First-principles data

In experiments on Y2Si2O7 (C2/m), the shear modulus is 65 GPa and the Young's modulus is 170 GPa. We ran GGA-PBEsol on thortveitite-type Y2Si2O7 and found that its Voigt–Reuss–Hill shear modulus is 59.35 GPa and its Hill Young's modulus E_H is 156.6 GPa.